Calculated properties

- CoPd$_3$Cu$_2$Sn$_6$ in P$\bar{3}$m1, uniaxial [0001] strain of -1%: r²SCAN volume 19 Å³ per atom
- HfWTi$_2$O$_8$ in Cm, uniaxial [010] strain of +3%: LDA N(E) within ~0.4 eV of E$_F$ 0.307 states/eV per atom, strain-induced change in total energy 10.92 meV/atom, uniaxial stress (tension positive) 9.656 GPa
- K2CaC2O6 in R-3m, -3% biaxial strain in the (10-10) plane: PBEsol lowest zone-center optical phonon frequency (negative if imaginary) 58.71 cm⁻¹, mean electronic dielectric constant ε$_∞$ 2.667, static refractive index n(0) averaged over directions 1.633; vs experimental value: unstrained K2CaC2O6 (R-3m): refractive index = 1.453 (at 589 nm, along c)
- Li2AgCd in F-43m: PET-OMat-S (machine-learned potential) G$_H$ 7.82 GPa, polycrystalline Young's modulus (Hill) 22.04 GPa, C$_{11}$ 41.21 GPa, C$_{12}$ 39.80 GPa, C$_{44}$ 22.80 GPa
- InS in P6$_3$/mmc: rev-vdW-DF2 (remark: without LO-TO splitting) ω$_{max}$(Γ) 285 cm⁻¹; vs experimental value: InS (Pnnm): highest zone-centre phonon = 317.6 cm⁻¹ (single crystal, 300 K, Raman scattering)
- Ga$_5$BAs$_6$ in P3m1: HSE06 computed E$_g$ 0.7 eV
- TaWSe2Te2 in P3m1: PBE+D3(BJ) N(E) within ~0.2 eV of E$_F$ 0.536 states/eV per atom
- AlGa$_3$P$_4$ in P$\bar{4}$3m: PBEsol ΔE$_f$ -0.4 eV atom⁻¹
- CoRuGeSi in P4mm, -1% biaxial strain in the (110) plane: PBEsol N(E) within ~0.2 eV of E$_F$ 0.712 states/eV per atom, mean magnitude of the group velocity on the Fermi surface 2.381 10⁵ m/s, strain-induced change in total energy 3.667 meV/atom, mean in-plane stress (negative in compression) -4.591 GPa
- TiTa$_2$Al$_9$ in Fmmm: PBEsol (remark: without LO-TO splitting) ω$_{max}$(Γ) 382 cm⁻¹
- Ga$_2$AlN$_3$ in P3m1, +4.5% biaxial (0001) strain at constant perpendicular cell length: PBEsol lowest zone-center optical phonon frequency (negative if imaginary) 123.3 cm⁻¹
- cubic CoSe$_2$ in Pa$\bar{3}$, uniaxial ε_[111] = +2%, ε$_⊥$ = 0: PBEsol N(E) within ~0.4 eV of E$_F$ 0.731 states/eV per atom, strain-induced change in total energy 4.144 meV/atom, uniaxial stress (tension positive) 4.166 GPa
- TiSe$_2$ in P4$_2$/nmc: GFN1-xTB (tight binding) (remark: doubtful: it relaxed to a cell whose proportions differ from the given one's by over 8%) volume 19 Å³ per atom; vs experimental value: TiSe2 (P-3m1): volume = 21.60 Å³/atom (diffraction)
- Cs$_4$Si$_3$Te$_3$ in Fmm2: LAK (remark: doubtful: it includes the strain energy of another functional's geometry) ΔE$_f$ -0.4 eV atom⁻¹
- Pt$_2$CoPdGe$_2$Si$_2$ in Pm: AM05 N(E) within ~0.2 eV of E$_F$ 0.295 states/eV per atom
- Mn$_2$Fe$_2$PdNi$_3$ in P4mm, uniaxial ε_[001] = +1.5%, ε$_⊥$ = 0: PBEsol magnetic moment 1.9 μ_B/atom
- MoSSe in Cm, at 2 GPa: HSE06@PBE computed E$_g$ 1.0 eV; vs experimental value: MoSSe (P3m1): optical gap = 1.68 eV (film, 1 layer, photoluminescence)
- Ba$_4$Hf$_2$ZrTiO$_{12}$ in I4mm: PBEsol (remark: doubtful) hole effective mass m$_h$* harmonically averaged over directions 1.227 mₑ
- SiGeS$_4$ in P2$_1$: PBE computed smallest direct gap 1.924 eV
- Pr2CuS4 in I4/mmm: SevenNet-0 (machine-learned potential) ΔE$_f$ -1.4 eV atom⁻¹
- In$_2$AlPAs$_2$ in Imm2, +3% [010]/[001] shear strain: rev-vdW-DF2 computed E$_g$ 0.3 eV
- BaZrS$_3$ in P6$_3$/mmc: PBEsol D$_{calc}$ 4.434 g/cc, mean NN distance 2.709 angstrom, a 6.762 angstrom, c lattice constant 6.142 angstrom, average distance from the Zr site to its 6 nearest neighbors 2.540 angstrom
- Ga$_4$Se$_3$Te$_3$, nanosheet: revTPSS electron effective mass 0.26 mₑ
- fcc Cu, uniaxial [110] strain of +0.8%: EAM (force field) strain-induced change in total energy 0.282 meV/atom, uniaxial stress (tension positive) 0.939 GPa